{"formula": "Mo2Mn", "sg": "I4/mmm", "case": "on the lattice of Nb2Mn", "xc": "HSE06", "density of states within about 0.2 eV of the Fermi level [states/eV per atom]": 0.666, "spin polarisation near the Fermi level [%]": 6.56, "largest spin moment on one atom [μB]": 4.022}
{"formula": "TiLa2CaP4", "sg": "P2/m", "case": "at the lattice parameters of CaY2TiP4", "xc": "r²SCAN", "density of states within about 0.2 eV of the Fermi level [states/eV per atom]": 0.168}
{"formula": "V2NiRh", "sg": "Cmcm", "xc": "GGA-PBEsol", "density of states within about 0.2 eV of the Fermi level [states/eV per atom]": 1.087}
{"formula": "Sb2InSn", "sg": "P4/mmm", "xc": "r²SCAN", "remark": "doubtful: the k-mesh, or the interpolation on it, may be too coarse", "density of states within about 0.2 eV of the Fermi level [states/eV per atom]": 0.507, "mean Fermi velocity [10⁵ m/s]": 8.356}
{"formula": "Al3Rh2Fe", "sg": "P4/mmm", "xc": "LDA", "density of states within about 0.2 eV of the Fermi level [states/eV per atom]": 0.544}
{"formula": "Pd4Pt2La2B", "sg": "I4/mmm", "case": "+2% biaxial strain parallel to (001), zero out-of-plane strain", "xc": "GGA-PBEsol", "density of states within about 0.2 eV of the Fermi level [states/eV per atom]": 0.474, "energy relative to the unstrained cell [meV/atom]": 12.97, "mean in-plane stress, positive in tension [GPa]": 5.756}
{"formula": "Zn4Ag4Cu", "sg": "I4/mmm", "case": "at the lattice parameters of AuAg4Zn4", "xc": "r²SCAN", "density of states within about 0.2 eV of the Fermi level [states/eV per atom]": 0.288}
{"formula": "ZrBaN2", "sg": "R-3m", "case": "(10-10) plane strained biaxially by +1.6%", "xc": "TM", "remark": "doubtful: the average over energy may be far from the value at the Fermi level itself, and can even change the other way", "density of states within about 0.2 eV of the Fermi level [states/eV per atom]": 0.167}
{"formula": "AlFe3Ti2", "sg": "P4/mmm", "xc": "LDA", "remark": "doubtful: the average over energy may be far from the value at the Fermi level itself, and can even change the other way", "density of states within about 0.2 eV of the Fermi level [states/eV per atom]": 0.915}
{"formula": "Al5Zn3Sr2", "sg": "P-4m2", "case": "(110) plane strained biaxially by -3%", "xc": "LAK", "remark": "doubtful", "density of states within about 0.2 eV of the Fermi level [states/eV per atom]": 0.313}
{"formula": "In2AuTi3", "sg": "P4/mmm", "case": "(001) plane strained biaxially by -3%", "xc": "rSCAN", "density of states within about 0.2 eV of the Fermi level [states/eV per atom]": 0.911}
{"formula": "PbSnPd5", "sg": "P4/mmm", "case": "at the lattice parameters of Pd5SnGe", "xc": "TASK", "density of states within about 0.2 eV of the Fermi level [states/eV per atom]": 0.178}
{"formula": "WC-type ruthenium monoboride", "case": "under uniaxial strain of +0.8% in the [11-20] direction", "xc": "HSE06", "density of states within about 0.2 eV of the Fermi level [states/eV per atom]": 0.192, "mean Fermi velocity [10⁵ m/s]": 9.427}
{"formula": "Ag4Ni2PtCo", "sg": "I4mm", "xc": "GGA-PBEsol", "density of states within about 0.2 eV of the Fermi level [states/eV per atom]": 1.245, "spin polarisation near the Fermi level [%]": -63.66, "shear modulus (Hill average) [GPa]": 50.81, "Young's modulus (Hill average) [GPa]": 138.3, "elastic constant C11 [GPa]": 206.0, "elastic constant C12 [GPa]": 161.8}
{"formula": "Ga2Ni3IrCo2", "sg": "P-4m2", "xc": "r²SCAN", "density of states within about 0.2 eV of the Fermi level [states/eV per atom]": 0.550, "spin polarisation near the Fermi level [%]": -46.54, "largest spin moment on one atom [μB]": 1.769, "orbital moment of the most magnetic element [μB]": 0.095}
{"formula": "AlNi4Y2Si3", "sg": "P-4m2", "case": "+1.6% biaxial strain parallel to (001), zero out-of-plane strain", "xc": "BEEF-vdW", "remark": "doubtful", "density of states within about 0.2 eV of the Fermi level [states/eV per atom]": 0.550}
{"formula": "Al5Ni2Co2Ru", "sg": "R3m", "xc": "GGA-PBEsol", "density of states within about 0.2 eV of the Fermi level [states/eV per atom]": 0.468, "spin polarisation near the Fermi level [%]": 2.86, "largest spin moment on one atom [μB]": 0.641}
{"formula": "Sr2LiAl7", "sg": "P-4m2", "xc": "GGA-PBEsol", "remark": "doubtful", "density of states within about 0.2 eV of the Fermi level [states/eV per atom]": 0.327}
{"formula": "AlIrTiCa", "sg": "P4/nmm", "case": "(110) plane strained biaxially by -0.5%", "xc": "SCAN+rVV10", "remark": "doubtful: the average over energy may be far from the value at the Fermi level itself, and can even change the other way", "density of states within about 0.2 eV of the Fermi level [states/eV per atom]": 0.289}
{"formula": "NbS2", "sg": "R-3m", "case": "+1.5% uniaxial strain along [1-100]", "xc": "OFR2", "density of states within about 0.2 eV of the Fermi level [states/eV per atom]": 0.647, "mean Fermi velocity [10⁵ m/s]": 4.152}
{"formula": "Sc5Sb4Te", "sg": "I4/m", "xc": "SOGGA", "density of states within about 0.2 eV of the Fermi level [states/eV per atom]": 0.271}
{"formula": "MoFeCa2O6", "sg": "Fm-3m", "xc": "WC", "density of states within about 0.2 eV of the Fermi level [states/eV per atom]": 0.466, "spin polarisation near the Fermi level [%]": -30.10, "largest spin moment on one atom [μB]": 1.331, "lab value": "MoFeCa2O6 (P21/c): ordered moment = 4 μB (for Fe, neutron diffraction)"}
{"formula": "Cu5Ni", "sg": "P4/mmm", "xc": "GGA-PBEsol", "density of states within about 0.2 eV of the Fermi level [states/eV per atom]": 0.466}
{"formula": "PbNiLu", "sg": "P63mc", "case": "at 4 GPa", "xc": "r²SCAN", "density of states within about 0.2 eV of the Fermi level [states/eV per atom]": 0.648}